compound; symmetry; case; method; remark; result; experimental value
phenacite-type trigermanium tetranitride; -; (0001)-plane biaxial strain: +0.75%; PET-MAD-S 1.6 (machine-learned potential); -; "strain-induced change in total energy 1.762 meV atom⁻¹; average of the two in-plane principal stresses (tension taken as positive) 3.035 GPa"; -
PbNi₃SnS₂; No. 166; (0001) biaxial strain, ε_∥ = +2.4%, ε_⊥ = 0; rSCAN; -; near-Fermi-level density of states (DOS, window half-width ≈ 0.2 eV) 0.475 states/eV per atom; -
alpha-tungstia; No. 129; (100) biaxial strain, ε_∥ = -1.5%, ε_⊥ = 0; DFT-PBEsol; -; theoretical lowest direct band-gap energy E_dir 0.561 eV; unstrained WO3 (P21/c): smallest direct gap 3.5 eV (direct optical gap, photoelectrochemical)
21R-SiC; R3m; +1.5% uniaxial strain along [1-100], other dimensions held; DFT-PBEsol; -; theoretical VBM–CBM gap 1.65 eV; unstrained SiC (21R, R3m): band gap 2.86 eV (exciton energy gap, at 4.2 or 6 K)
SbAgSn₂Al₂; No. 187; pressure: 6 GPa; DFT-PBE; -; cell volume per atom 21.1 Å³/atom; -
PdPtGe2; P4mm; started as P4mm; DFT-PBEsol; -; "D(E_F) 0.157 states/eV per atom; mean Fermi velocity ⟨v_F⟩ 9.626 10⁵ m/s"; -
V₃Al₂N; No. 213; (001)-plane biaxial strain: +3%; MACE-MPA-0 (machine-learned potential); -; "strain-induced change in total energy 25.23 meV atom⁻¹; average of the two in-plane principal stresses (tension taken as positive) 10.52 GPa"; -
CuIn4; C2/m; -; DFT-PBEsol; -; "a-axis length 5.944 Å; b 3.217 Å; c-axis lattice parameter 12.04 Å; calculated density 7.764 g/cc; ⟨d_NN⟩ 2.869 Å; β (conventional cell) 103.8 degrees"; -
Sc2Ge2Te5; P3m1; P3m1 order with 14% unlike pairs; PET-OMAD-S (machine-learned potential); doubtful: it includes the strain energy of another functional's geometry; E_rel (reference: P-3m1 ordering, 29% unlike pairs) 5.223 meV atom⁻¹; -
wurtzite magnesium monoxide; No. 186; -; AM05; -; theoretical lowest direct band-gap energy E_dir 3.504 eV; MgO (NaCl type, Fm-3m): band gap 8.0 eV
rock salt mercury(II) sulfide; -; pressure: 4 GPa; DFT-PBE; -; cell volume per atom 20.6 Å³/atom; HgS (F-43m) at ambient pressure: volume 25.05 Å³/atom (diffraction)
La₅YO₉; No. 156; -; DFT-PBE; -; "a-axis length 3.904 Å; c-axis lattice parameter 18.42 Å; calculated density 6.336 g/cc; ⟨d_NN⟩ 2.404 Å; shortest Y–neighbor distance in the first coordination shell 2.236 Å; first-shell Y bond distance (max.) 2.305 Å"; -
TiVGe4; F222; -2.4% biaxial strain in the (001) plane; DFT-PBEsol; -; cell volume per atom 14.4 Å³/atom; -
tetradymite-type Bi₂Se₂Te; -; -; HSE06@PBE; -; theoretical lowest direct band-gap energy E_dir 0.992 eV; Bi2Se2Te (alloy, R-3m): band gap 0.25 eV (ARPES at 10-80 K)
Cu₂ScGaO₄; No. 164; -; DFT-r2SCAN; -; cell volume per atom 11.9 Å³/atom; -
In6P5As; P3m1; -; DFT-PBE; doubtful: it includes the strain energy of another functional's geometry; ΔH_f -0.22 eV atom⁻¹; -